First-principles data

DFT (r2SCAN) gives Cr₂Zr (I4₁/amd) an atomic volume of 16.8 Å3/atom. When Cr2Zr (Fd-3m) is measured, the volume is 15.65 Å³/atom (diffraction).
DFT (r2SCAN) gives ErCaSe₂ (P4/mmm) an atomic volume of 24.0 Å3/atom.